Calculated properties

Li2MnTa3O8 (R3m), +1% uniaxial strain along [0001] by DFT (PBEsol) => lattice constant a 5.930 Å, lattice constant c 15.67 Å, density 7.719 g/cm³, mean distance to the nearest neighbour 2.001 Å, shortest distance from Ta to its first shell of neighbours 2.025 Å, longest distance from Ta to its first shell of neighbours 2.133 Å
Ta3Al5 (Pmmm) by r2SCAN meta-GGA => lattice constant a 3.851 Å, lattice constant b 4.058 Å, lattice constant c 8.242 Å, density 8.739 g/cm³, mean distance to the nearest neighbour 2.759 Å, shortest distance from Al to its first shell of neighbours 2.719 Å
ordered TaWGe1.5Si2.5 (Pm), +3.6% uniaxial strain along [001] by r2SCAN meta-GGA => lattice constant a 4.637 Å, lattice constant b 4.628 Å, lattice constant c 8.350 Å, density 10.08 g/cm³, mean distance to the nearest neighbour 2.662 Å, shortest distance from Ge to its first shell of neighbours 2.674 Å
Mn3Fe5 (Cmm2) by DFT (PBEsol) => lattice constant a 2.761 Å, lattice constant b 3.931 Å, lattice constant c 15.87 Å, density 8.565 g/cm³, mean distance to the nearest neighbour 2.391 Å, shortest distance from Mn to its first shell of neighbours 2.360 Å
CaGa2S4 (Cccm), -0.75% uniaxial strain along [100] by DFT (PBEsol) => lattice constant a 5.925 Å, lattice constant b 9.998 Å, lattice constant c 10.05 Å, density 3.434 g/cm³, mean distance to the nearest neighbour 2.364 Å, shortest distance from Ca to its first shell of neighbours 2.950 Å
ordered AlP0.5As0.5 (P3m1) by r2SCAN meta-GGA => lattice constant a 3.935 Å, lattice constant c 19.42 Å, density 3.059 g/cm³, mean distance to the nearest neighbour 2.401 Å, shortest distance from P to its first shell of neighbours 2.381 Å, longest distance from P to its first shell of neighbours 2.398 Å
ordered Sn0.25Ge0.125Si0.625 (Cm) by DFT (PBEsol) => lattice constant a 15.03 Å, lattice constant b 4.042 Å, lattice constant c 6.969 Å, density 3.969 g/cm³, mean distance to the nearest neighbour 2.434 Å, β of the conventional cell 117.1 °
orthorhombic GdScO3, -1.5% uniaxial strain along [100] by DFT (PBE) => lattice constant a 5.697 Å, lattice constant b 8.069 Å, lattice constant c 5.541 Å, density 6.525 g/cm³, mean distance to the nearest neighbour 2.141 Å, shortest distance from Sc to its first shell of neighbours 2.094 Å; vs measured: GdScO3 (orthorhombic perovskite, Pnma): a = 5.745, b = 7.931, c = 5.481 Å (Pnma setting, powder X-ray diffraction, on the paper's own axes); unstrained GdScO3 (perovskite, Pnma): density 6.638 g/cm³ (from unit-cell volume)
Sb3N5 (Cmcm) by DFT (PBEsol) => lattice constant a 4.013 Å, lattice constant b 10.57 Å, lattice constant c 10.37 Å, density 6.573 g/cm³, mean distance to the nearest neighbour 2.058 Å, shortest distance from N to its first shell of neighbours 2.007 Å
ZrPbH3 (Cmcm) by DFT (PBE) => lattice constant a 3.790 Å, lattice constant b 11.82 Å, lattice constant c 5.833 Å, density 7.664 g/cm³, mean distance to the nearest neighbour 1.984 Å
IrPtS2Te2 (Cm) by PBE+D3(BJ) => lattice constant a 11.69 Å, lattice constant b 3.774 Å, lattice constant c 6.570 Å, density 9.781 g/cm³, mean distance to the nearest neighbour 2.498 Å, β of the conventional cell 124.2 °
CuAu-ordered Ga0.5In0.5P by DFT (PBEsol) => lattice constant a 3.988 Å, lattice constant c 5.690 Å, density 4.522 g/cm³, mean distance to the nearest neighbour 2.417 Å
Cr2Fe2C (P4/mmm), -1% uniaxial strain along [001] by DFT (PBE) (remark: doubtful) => lattice constant a 3.686 Å, lattice constant c 3.797 Å, density 7.329 g/cm³, mean distance to the nearest neighbour 2.007 Å, shortest distance from Cr to its first shell of neighbours 1.898 Å, longest distance from Cr to its first shell of neighbours 2.646 Å
ordered GaAs0.5Sb0.5 (P3m1) by DFT (PBEsol) => lattice constant a 4.154 Å, lattice constant c 6.857 Å, density 5.447 g/cm³, mean distance to the nearest neighbour 2.508 Å
Zr2VRu3Si3 (Amm2), +2% biaxial strain in the (001) plane by DFT (PBEsol) => lattice constant a 3.707 Å, lattice constant b 11.33 Å, lattice constant c 6.518 Å, density 7.532 g/cm³, mean distance to the nearest neighbour 2.520 Å, shortest distance from V to its first shell of neighbours 2.605 Å
RbOH (Cmcm) by r2SCAN meta-GGA => lattice constant a 4.160 Å, lattice constant b 11.72 Å, lattice constant c 4.154 Å, density 3.361 g/cm³, mean distance to the nearest neighbour 1.554 Å, shortest distance from Rb to its first shell of neighbours 2.737 Å; vs measured: density 3.203 g/cm³ (B33)
MgZnO2 (Cm), -3% biaxial strain in the (001) plane by DFT (PBEsol) => lattice constant a 11.36 Å, lattice constant b 3.172 Å, lattice constant c 5.727 Å, density 4.392 g/cm³, mean distance to the nearest neighbour 1.951 Å, shortest distance from O to its first shell of neighbours 1.943 Å
InAuO (Cmme) by DFT (PBE) => lattice constant a 6.406 Å, lattice constant b 8.476 Å, lattice constant c 4.772 Å, density 8.404 g/cm³, mean distance to the nearest neighbour 2.156 Å, shortest distance from In to its first shell of neighbours 2.403 Å
Nb2CN (Pmmm), +1.5% uniaxial strain along [010] by DFT (PBE) => lattice constant a 3.121 Å, lattice constant b 6.406 Å, lattice constant c 8.910 Å, density 7.899 g/cm³, mean distance to the nearest neighbour 2.207 Å, shortest distance from C to its first shell of neighbours 2.183 Å
Mg2Cd4S3Se3 (P3m1), at 2 GPa by r2SCAN meta-GGA => lattice constant a 4.159 Å, lattice constant c 20.33 Å, density 4.534 g/cm³, mean distance to the nearest neighbour 2.516 Å, shortest distance from S to its first shell of neighbours 2.415 Å, longest distance from S to its first shell of neighbours 2.534 Å
anatase TiO2 (I4_1/amd), +2% uniaxial strain along [001] by DFT-LDA => lattice constant a 3.726 Å, lattice constant c 9.656 Å, density 3.958 g/cm³, mean distance to the nearest neighbour 1.912 Å, shortest distance from Ti to its first shell of neighbours 1.912 Å, longest distance from Ti to its first shell of neighbours 1.985 Å; vs measured: unstrained TiO2 (anatase, I41/amd): a = 3.785, c = 9.514 Å, density 3.9 g/cm³
beta-Si3N4, +0.8% biaxial strain in the (11-20) plane by DFT (PBEsol) => lattice constant a 7.659 Å, lattice constant c 2.934 Å, density 3.148 g/cm³, mean distance to the nearest neighbour 1.740 Å, shortest distance from N to its first shell of neighbours 1.735 Å, longest distance from N to its first shell of neighbours 1.750 Å; vs measured: unstrained Si3N4 (β, P63/m): a = 7.604 Å (X-ray diffraction), density 3.2 g/cm³ (whisker)
AuCdSn2 (P-3m1) by DFT (PBEsol) => lattice constant a 4.489 Å, lattice constant c 5.607 Å, density 9.280 g/cm³, mean distance to the nearest neighbour 2.821 Å, shortest distance from Sn to its first shell of neighbours 2.839 Å, longest distance from Sn to its first shell of neighbours 3.069 Å
rhombohedral Sb (R-3m), -1% biaxial strain in the (0001) plane by DFT (PBEsol) => lattice constant a 4.283 Å, lattice constant c 11.17 Å, density 6.834 g/cm³, mean distance to the nearest neighbour 2.920 Å, shortest distance from Sb to its first shell of neighbours 2.920 Å, longest distance from Sb to its first shell of neighbours 3.291 Å; vs measured: unstrained Sb (A7, alpha-arsenic type, R-3m): a = 4.3, c = 11.252 Å; unstrained Sb (R-3m): density 6691 kg/m³ (293 K)